Calculations on Ga4Al2N5P (P3m1, No. 156) (-1.2% (0001) biaxial strain) with PBE yield a density of states within about 0.4 eV of the Fermi level of 0.067 states/eV per atom, an energy relative to the unstrained cell of 3.954 meV/atom and a mean in-plane stress, positive in tension of -4.115 GPa.

With LDA, we obtain for Mn2Pd3Ni3 (P4mm, No. 99) a density of states within about 0.2 eV of the Fermi level of 1.134 states/eV per atom, a spin polarisation near the Fermi level of 4.04 % and a largest spin moment on one atom of 3.415 μB.

Calculations on Sc2InGaO6 (P-3m1, No. 164) (+2% (0001) biaxial strain) with SevenNet-0 (machine-learned potential) yield a volume of 13 Å³/atom.

With r2SCAN+rVV10, we obtain for Mo2Se3Te (P3m1, No. 156) (+1.6% (0001) biaxial strain) a calculated smallest direct gap of 0.929 eV. Measurements on Mo2Se3Te (alloy, P63/mmc) find an optical gap of 1.42 eV (1 layer, photoluminescence peak).

Calculations on a 2D sheet of ScSbSeTe2 (+2% in-plane biaxial strain) with r²SCAN yield a hole mass (harmonic mean over directions) of 0.256 m_e, an energy relative to the unstrained cell of 6.431 meV/atom and a mean in-plane stress, positive in tension of 1.663 N/m.

Calculations on Sr3Fe2O5I2 (I4/mmm) with PBE yield a density of states within about 0.4 eV of the Fermi level of 0.285 states/eV per atom, a spin polarisation near the Fermi level of -24.68 % and a largest spin moment on one atom of 3.625 μB.

With RPBE, we obtain for Sn3CO8 (C2, No. 5) an electron effective mass of 0.34 m_e.

Calculations on Pb4SSe3 (Pmm2, No. 25) with r2SCAN+rVV10 (remark: doubtful: it includes the strain energy of another functional's geometry) yield a formation energy of -0.7 eV/atom.

Calculations on ScTaO4 (Cmc21) (+1.6% biaxial strain in the (100) plane) with PBE yield a longest distance from O to its first shell of neighbours of 2.279 Å and a strain normal to the (100) plane of -1.037 %.

Calculations on Eu2Pt6As3 (I4_1/amd, No. 141) with PBE+U yield a lattice constant a of 4.225 Å and a lattice constant c of 48.63 Å.

With SCAN, we obtain for GaAlO3 (R3c, No. 161) (uniaxial strain ∥ [0001]: -3%, transverse dimensions constant) a calculated smallest direct gap of 4.498 eV. When GaAlO3 (alloy, R-3c) is measured, the band gap is 6.45 eV (film, XPS energy-loss onset).

With PBE, we obtain for Hf2Zr2NbN5 (R3m, No. 160) ((0001) in-plane biaxial strain of -4.5%, no out-of-plane cell relaxation) a density of states within about 0.2 eV of the Fermi level of 0.297 states/eV per atom, an energy relative to the unstrained cell of 99.85 meV/atom and a mean in-plane stress, positive in tension of -33.30 GPa.

Calculations on a 2D sheet of MoS2 with PBEsol yield an ionization potential of 6.0 eV.

Calculations on TiW (Cmmm, No. 65) (uniaxially strained by +3% along [010]) with r²SCAN yield a density of states within about 0.2 eV of the Fermi level of 1.286 states/eV per atom, a mean Fermi velocity of 4.138 10⁵ m/s and a uniaxial stress, positive in tension of 5.873 GPa.

Calculations on Sc3Co13B2 (P6/mmm, No. 191) with PBE yield a formation energy of -0.2 eV/atom.

With PBE+U, we obtain for Gd2Mn3Fe12Cu2 (R-3m, No. 166) a formation energy of 0.1 eV/atom.

With PET-MAD-S 1.6 (machine-learned potential), we obtain for Li2Si2O5 (Ccc2) (+1% biaxial strain in the (001) plane) an energy relative to the unstrained cell of 1.252 meV/atom and a mean in-plane stress, positive in tension of 1.795 GPa.

With PBE, we obtain for KLaTi2O6 (Pmm2, No. 25) (uniaxial strain ∥ [001]: +2.4%, transverse dimensions constant) a mean distance to the nearest neighbour of 2.056 Å, a shortest distance from Ti to its first shell of neighbours of 1.831 Å and a longest distance from Ti to its first shell of neighbours of 2.291 Å.

Calculations on AlB3N4 (Imm2, No. 44) (pressurized to 4 GPa) with PBEsol+D3(BJ) yield an electron effective mass of 0.50 m_e.

With r²SCAN, we obtain for ZrN (P6_3/mmc, No. 194) (+3% (0001) biaxial strain) (remark: without LO-TO splitting) a highest zone-center phonon of 616 cm-1.

Calculations on a 2D sheet of WMoS4 (+0.5% in-plane biaxial strain) with LDA yield an ionization potential of 6.1 eV.

With PBEsol, we obtain for BiP3Se2Te4 (Imm2, No. 44) (pressurized to 6 GPa) (remark: doubtful: it relaxed to a cell whose proportions differ from the given one's by over 8%) a volume of 22 Å³/atom.

Calculations on GaNi2Al (Fm-3m, No. 225) with r²SCAN (remark: without LO-TO splitting) yield a highest zone-center phonon of 314 cm-1.

Calculations on GaBNP (P-6m2, No. 187) (+2.4% (0001) biaxial strain) with HSE06@PBE yield a calculated smallest direct gap of 0.888 eV.

Calculations on rock-salt InAs (Fm-3m) (+1.6% biaxial strain in the (111) plane) with LDA (remark: without LO-TO splitting) yield a highest zone-center phonon of 123 cm-1. In the lab, unstrained InAs (F-43m) shows a highest zone-centre phonon of 214.8 cm⁻¹.

Calculations on RuCu3 (P-6m2) with MACE-MPA-0 (machine-learned potential) yield a volume of 13 Å³/atom.

Calculations on ScPbPBr2 (P-6m2, No. 187) with HSEsol yield a calculated smallest direct gap of 1.659 eV.

Calculations on Pb3HfSn2O9 (Cmmm, No. 65) with PBEsol yield a formation energy of -1.9 eV/atom.

Calculations on Ca2LaSiP (P4mm, No. 99) with SevenNet-0 (machine-learned potential) yield a bulk modulus of 35 GPa.

With PET-OMat-S (machine-learned potential), we obtain for HgZnSSe (P4/mmm, No. 123) an elastic constant C44 of 25.98 GPa, a Poisson's ratio (Hill average) of 0.309, a longitudinal speed of sound in a polycrystal of 3.609 km/s, a transverse speed of sound in a polycrystal of 1.899 km/s and an elastic Debye temperature of 230.0 K.

Calculations on Fe3Pt3PdNi5 (Pm, No. 6) (uniaxially strained by +1.5% along [100]) with PBE yield a longest distance from Fe to its first shell of neighbours of 2.871 Å and a mean transverse strain of -0.475 %.

Calculations on LaRhAs (I4_1md, No. 109) with PW91 yield a density of states within about 0.2 eV of the Fermi level of 0.550 states/eV per atom.